Simulation summary

When CuCo2MnGe2 (P-3m1) is calculated with PET-OMat-S (machine-learned potential), the volume per atom is 12.4 Å³ per atom. We ran MACE-MPA-0 (machine-learned potential) on anti-Ruddlesden–Popper Ba4As2O (I4/mmm) and found that its volume per atom is 33.7 Å³ per atom. When W3MoS4Se4 (Pmm2) (+2% biaxial strain in the (010) plane) is calculated with GFN1-xTB (tight binding), the volume per atom is 18.6 Å³ per atom. When Li2Cu3F6 (C2/m) is calculated with PBEsol, the volume per atom is 11.0 Å³ per atom. When InGaAlP3 (Imm2) is calculated with PW91, the volume per atom is 22.7 Å³ per atom. We ran vdW-DF on lanthanum scandate (LaScO3) (I4/mcm) and found that its volume per atom is 13.9 Å³ per atom. Experimentally, LaScO3 (Pnma) has a volume of 13.31 Å³/atom (diffraction). We ran PBEsol on ScYLu2O6 (R32) and found that its volume per atom is 13.2 Å³ per atom. When ordered Ge0.25Si0.75O2 (C2) is calculated with PBEsol, the volume per atom is 13.1 Å³ per atom. When MnCo7 (P4/mmm) (-1.2% biaxial strain in the (001) plane) is calculated with PBEsol, the volume per atom is 10.3 Å³ per atom. We ran r²SCAN on half-Heusler TiPtGe (F-43m) (-0.5% biaxial strain in the (111) plane) and found that its volume per atom is 17.4 Å³ per atom. We ran PBEsol on WSiC2 (P63mc) (-2% biaxial strain in the (11-20) plane) and found that its volume per atom is 11.3 Å³ per atom. When ferrous chloride (FeCl2) (C2/m) (-3% biaxial strain in the (001) plane) is calculated with rev-vdW-DF2 (remark: not the ground state), the volume per atom is 19.8 Å³ per atom. As measured, unstrained FeCl2 (R-3m) has a volume of 21.91 Å³/atom (diffraction). We ran PBE on Mn2PAs (Pmc21) (+0.75% biaxial strain in the (001) plane) and found that its volume per atom is 13.2 Å³ per atom. We ran CHGNet 0.3.0 (machine-learned potential) on Na3As-type rubidium antimonide (+1.2% biaxial strain in the (0001) plane) and found that its volume per atom is 50.8 Å³ per atom. We ran r²SCAN on Hf3ZrTiN5 (Imm2) (-1.5% biaxial strain in the (001) plane) and found that its volume per atom is 11.1 Å³ per atom. We ran PBE on ZrSi3C2Ge2 (Amm2) and found that its volume per atom is 16.9 Å³ per atom.